According to HSE, a neutral Pt vacancy defect (site 2 of 4) in Pt4SSe2Te5 in P3m1, no. 156 (supercell of 36 atoms) (remark: doubtful: the average over energy may be far from the value at the Fermi level itself, and can even change the other way) has a near-Fermi-level density of states (DOS, window half-width ≈ 0.4 eV) of 0.238 states/eV per atom.

According to vdW-DF3-opt1, Sn3AsTe2 in C2/m, no. 12 has a near-Fermi-level density of states (DOS, window half-width ≈ 0.2 eV) of 0.504 states/eV per atom.

According to GGA-PBEsol, Cd incorporated on the Zn sublattice (site 2 of 4) in BeZn7Te8 in Amm2, no. 38 (1 out of 14) has a calculated maximum bandgap in the neighbourhood of the Fermi energy of 1.406 eV and a calculated E_LUMO − E_HOMO of 1.406 eV.

At the HSE level, a neutral H interstitial defect in ScAl2 in Cmmm, no. 65 (supercell of 72 atoms) shows a near-Fermi-level density of states (DOS, window half-width ≈ 0.4 eV) of 0.308 states/eV per atom.

According to r2SCAN+rVV10, the (110) Sc4AgZn surface in P4/mmm, no. 123 (film 9.2 angstroms in thickness) has a vacuum work function of 3.3 eV.

At the GGA-PBEsol level, La2Sb in P4/nmm, no. 129 shows an E_form of -0.9 eV/atom. Experiment gives La2Sb (I4/mmm) a formation enthalpy of -293.8 kJ/mol (300 K, direct-reaction isoperibol calorimetry).

At the BLYP level, the (11-20) PdS surface in P63/mmc, no. 194 (film 10.8 angstroms in thickness) shows a vacuum work function of 4.9 eV.

According to r2SCAN+SOC, Sc4InGeC2 in P-6m2 has a near-Fermi-level density of states (DOS, window half-width ≈ 0.4 eV) of 0.348 states/eV per atom.